First-principles data

Compound; Space group; System; Method; Remark; Result; experiment
In4Ga2P3As3; P3m1; -; vdW-DF3-opt2; -; theoretical energy band gap 0.00 eV; -
wurtzite InN; P63mc; +4.5% shear strain between [1-100] and [0001]; LDA; -; "energy difference ΔE with respect to the unstrained lattice 4.684 meV/atom; shear stress σ_s 2.233 GPa"; -
Sc3Y2GaN6; P3m1; on the lattice of Sc3In2GaN6; PBEsol; without LO-TO splitting; highest phonon wavenumber at q = 0 (without LO–TO splitting) 694 cm^-1; -
Sc3Pd2Ni; P4/mmm; -2% uniaxial strain along [110]; PBEsol; doubtful; energy difference ΔE with respect to the unstrained lattice 2.253 meV/atom; -
sodium thallium zinc sulfide NaTlZnS2; C2/m, monoclinic; -; r²SCAN+SOC; -; hole conductivity effective mass (directional harmonic mean) 0.515 m₀; -
CaAsN; P21/m, monoclinic; -; PBEsol; -; K_0 66 GPa; -
barium tin sulfide Ba2SnS3; C2/c, monoclinic; -; optB86b-vdW; doubtful: it includes the strain energy of another functional's geometry; formation enthalpy -1.72 eV per atom; -
TiNi2Pt2 intermetallic; C2/m, monoclinic; -; r²SCAN+rVV10; -; formation enthalpy -0.52 eV per atom; -
barium peroxide (BaO2); Cmcm, orthorhombic; -; HSE06; -; theoretical minimum direct energy gap 4.421 eV; -
MnW5Si2; P-4m2; -; HSE06; doubtful: a missing or small moment may come from starting with too little spin, or none; formation enthalpy 0.20 eV per atom; -
chalcopyrite copper indium diselenide; I-42d, tetragonal; +1.6% (110) biaxial strain; r²SCAN; -; "energy difference ΔE with respect to the unstrained lattice 4.052 meV/atom; mean in-plane stress (negative in compression) 1.640 GPa"; -
GaIn4PAs4; R3m, rhombohedral; +1.5% (0001) biaxial strain; r²SCAN; -; lowest zone-center optical phonon frequency (negative if imaginary) 35.02 cm^-1; -
K2C4N4IBr; C2/m, monoclinic; -; r²SCAN; -; K_0 12 GPa; -
Mn4SSe3; Cm, monoclinic; keeping the Zn4SSe3 lattice; PBEsol+DMFT; -; "long-time d-shell moment in the paramagnet (maximum over sites) 4.730 μB; highest instantaneous on-site magnetic moment of the d electrons 4.758 μB"; -
Ca3ZnAg2 intermetallic; P4/mmm, tetragonal; -; r²SCAN; -; formation enthalpy -0.26 eV per atom; -
barium strontium ruthenium oxide Ba2SrRuO6; I4/m, tetragonal; -1.5% (001) biaxial strain; SOGGA11; not the ground state; volume 15.9 A^3/atom; -
V3WSi2; Fmm2; -; HSE06; -; volume 13.3 A^3/atom; -
IST (In3SbTe2); Immm, orthorhombic; 0.5 GPa; r²SCAN; -; lowest zone-center optical phonon frequency (negative if imaginary) 49.51 cm^-1; -
cadmium gallium lead arsenide CdGa2PbAs4; I-42m, tetragonal; -; MACE-MPA-0 (machine-learned potential); -; volume 27.3 A^3/atom; -
hafnium platinum selenide Hf2PtSe6; P-3m1, trigonal; -; r²SCAN+D3(BJ); -; "density 7.885 g cm⁻³; average nearest-neighbor distance ⟨d_NN⟩ 2.614 Å; cell length a 3.733 Å; c lattice constant 17.91 Å; average distance from the Se site to its 3 nearest neighbors 2.614 Å"; -
TiNiCoAl intermetallic; F-43m, cubic; -; RPA@PBEsol; doubtful: it includes the strain energy of another functional's geometry; formation enthalpy -0.55 eV per atom; -
KBrF2; P63/mmc, hexagonal; -; HSE06; -; theoretical energy band gap 4.35 eV; -
Al4GaP4As; Imm2; -; PBEsol; -; formation enthalpy -0.51 eV per atom; -
Ir4PdAuZn6; I4/mmm; -1% uniaxial strain along [001]; r²SCAN; -; volume 13.8 A^3/atom; -
FeCoSi2; P4/mmm; -; PBEsol+DMFT; -; "long-time d-shell moment in the paramagnet (maximum over sites) 0.419 μB; highest instantaneous on-site magnetic moment of the d electrons 1.614 μB; QP mass enhancement 1.582"; -
CsNa2As; R-3m; -; HSE06; -; volume 34.6 A^3/atom; -
silicon phosphide (SiP); P-3m1, trigonal; +0.5% (0001) biaxial strain; rev-vdW-DF2; -; volume 20.6 A^3/atom; unstrained SiP (Cmc21): volume 20.64 Å³/atom (293 K, diffraction)
yttrium cobalt fluoride YCoF6; R-3, rhombohedral; -; HSE06; -; magnetic moment 0.50 μB per atom; -
magnesium beryllium zinc sulfide MgBe2Zn2S5; R3m, rhombohedral; -; PET-OMAD-S (machine-learned potential); -; "stiffness matrix element C44 23.94 GPa; ν_VRH 0.313; longitudinal sound speed in the polycrystalline material 6.196 km s⁻¹; polycrystalline transverse sound velocity 3.232 km s⁻¹; Debye characteristic temperature from elastic data 412.5 K"; -
ZrNiCdAl intermetallic; P-6m2, hexagonal; -; PBEsol; -; K_0 125 GPa; -
Pt3GeSi2; C222, orthorhombic; -; LDA; doubtful: it includes the strain energy of another functional's geometry; formation enthalpy -0.37 eV per atom; -
Mn2SrNAs; Cmcm, orthorhombic; keeping the CaMn2NAs lattice; optB88-vdW; -; magnetic moment 0.00 μB per atom; -